Simulation summary

NiP2Se7 in P212121
functional: r2SCAN+rVV10
volume: 24.3 Å³/atom

CaCu3GeTc3O12 in R-3
functional: r2SCAN+U
gain of the lowest order found, collinear or not, over the try's own: 14.2 meV per magnetic atom
gain of a non-collinear order with the crystal held: 15.7 meV per magnetic atom
angle between the nearest spins that lie on no one line: 117 °
gain of a non-collinear order over the lowest collinear one: 14.2 meV per magnetic atom
gain of a non-coplanar order over the lowest flat or collinear one: 0.0 meV per magnetic atom
lead of the lowest order, collinear or not, over parallel spins: 173 meV per magnetic atom

CuCoB2O5 in P21/c
functional: r2SCAN+U
density: 4.17 g/cm³
energy above competing phases: 67 meV/atom

In3CsTe4 in P4/mcc
functional: r2SCAN+rVV10
energy of formation: -0.64 eV/atom

RuTlO4 in P2/c
functional: HSE06
largest atomic moment: 1.46 μB
magnetisation: 0.00 T
lead of parallel spins over the best other order: -56 meV per magnetic atom

ZrMoN in P4/nmm
functional: r²SCAN
bulk modulus: 257 GPa

copper(I) orthovanadate in I-42m
functional: r2SCAN+U+rVV10
calculated least direct gap: 1.23 eV
experiment: optical gap = 1.17 eV (roughly, at an unstated temperature, by diffuse reflectance, on a powder)

Y4Mg4Co7Ir in Cmm2
functional: GGA-PBEsol
volume: 17.9 Å³/atom

Er2CrFe2Ge5 in Ibam
functional: r²SCAN
remark: 4f moments left out
net moment: 0.00 μB/atom

Nb2TaLiN4 in Pbcn
functional: r²SCAN
bulk modulus: 271 GPa

(210)-oriented C15 Fe2Sc surface
functional: r²SCAN
surface energy: 2.12 J/m2

Mg5Be7As8 in P-42m
functional: r2SCAN+rVV10
volume: 18.6 Å³/atom

CuPd4Ni4 in I4/mmm
functional: r²SCAN
shear modulus: 68 GPa
Young's modulus: 183 GPa

Li3Ni2N2 in Pmm2
functional: r²SCAN
gain of a spin spiral over the lowest collinear order: 0.0 meV per magnetic atom
twist of the spin spiral: 0 ° per nm
angle from collinear of the spiral's nearest spins that turn: 0.00 °

cubic calcium zirconium hexafluoride in Fm-3m
functional: HSE06
calculated band gap: 9.26 eV

Ag2BiIO6 in C2/m
functional: r2SCAN+rVV10
energy of formation: -0.57 eV/atom

RuCuO4 in P21/c
functional: r2SCAN+rVV10
energy of formation: -0.89 eV/atom

V3Sc5Ca in P4/nmm
functional: r²SCAN
calculated band gap: 0.00 eV

FeTh in Cmcm
functional: r²SCAN
energy of formation: 0.13 eV/atom

IrSiTe in R-3m, nonmagnetic calculation
functional: r2SCAN+rVV10
volume: 19.7 Å³/atom

Pb3Cu3P4O16 in C2/c
functional: r2SCAN+rVV10
volume: 13.3 Å³/atom

InSbSiSe5 in P-1
functional: r2SCAN+rVV10
volume: 27.9 Å³/atom

ReTi2LaBaKO9 in P3m1
functional: r2SCAN+U
gain of a spin spiral over the lowest collinear order: 10.8 meV per magnetic atom
twist of the spin spiral: 428 ° per nm
period of the spin spiral: 8 Å
angle from collinear of the spiral's nearest spins that turn: 60 °

Pt3Y2Si in P21/c
functional: r²SCAN
energy of formation: -1.26 eV/atom

post-aragonite calcium carbonate in Pmmn
functional: r²SCAN
net moment: 0.00 μB/atom

NbTi4N4 in I4/m
functional: r²SCAN
calculated band gap: 0.00 eV

Na4TlNiO3 in P4/mmm
functional: r²SCAN
density: 4.85 g/cm³
energy above competing phases: 86 meV/atom
cohesive energy: 3.31 eV/atom
states at Fermi level: 0.02 per eV per atom

Mo2CrInO6 in R3
functional: r2SCAN+U
bulk modulus: 203 GPa

BiLa2S in R-3m
functional: r²SCAN
calculated band gap: 0.00 eV

OsHfTe in F-43m
functional: r2SCAN+rVV10
net moment: 0.00 μB/atom

(110)-oriented WIr2O6 surface in Pna21
functional: r²SCAN
ionization energy: 5.29 eV

SnCaN2 in R-3m
functional: r2SCAN+rVV10
energy of formation: -0.70 eV/atom